Simulation summary

DFT (r2SCAN) predicts that LaNbRh2Bi2 in Pmn21 has an average volume per atom of 23.7 Å3/atom.
DFT (r2SCAN) gives La3NiRh6Pt2 in R-3m an average volume per atom of 18.0 Å3/atom.
Measurements on C12H26Cl4N2O2Pt (P-1) find a volume of 10.80 Å³/atom (293 K, diffraction). r2SCAN+rVV10 predicts that C12H26Cl4N2O2Pt in P-1 has an average volume per atom of 10.2 Å3/atom.
DFT (r2SCAN) predicts that AlScSi2 in I-4m2 has an average volume per atom of 15.7 Å3/atom.
DFT (r2SCAN) predicts that GaCo4Y2Ge3 in P-4m2 has an average volume per atom of 15.8 Å3/atom.
DFT (r2SCAN) predicts that PdMnLaGe2 in I-4m2 has an average volume per atom of 19.6 Å3/atom.
DFT (r2SCAN) predicts that AlZrMg14 in Amm2 has an average volume per atom of 21.9 Å3/atom.
DFT (r2SCAN) gives GaIrNiHf in F-43m an average volume per atom of 14.9 Å3/atom.
DFT (r2SCAN) gives Sn2RuLa2 in C2/m an average volume per atom of 27.3 Å3/atom.
DFT (r2SCAN) gives PdRh2Mg5 in Pbam an average volume per atom of 16.3 Å3/atom.
r2SCAN+U gives RuCr3Sr8O16 in I422 an average volume per atom of 13.2 Å3/atom.
r2SCAN+U gives Mg6NiCrO8 in P4/mmm an average volume per atom of 9.4 Å3/atom.
DFT (r2SCAN) gives Cu3NiY4 in Pm an average volume per atom of 21.1 Å3/atom.
DFT (r2SCAN) gives Pd4HfMg2Sc in R-3m an average volume per atom of 16.9 Å3/atom.
DFT (r2SCAN) predicts that Ni3Ti2Sc in P4/mmm has an average volume per atom of 14.2 Å3/atom.
DFT (r2SCAN) predicts that Rh3Ni4Co2 in P-1 has an average volume per atom of 11.9 Å3/atom.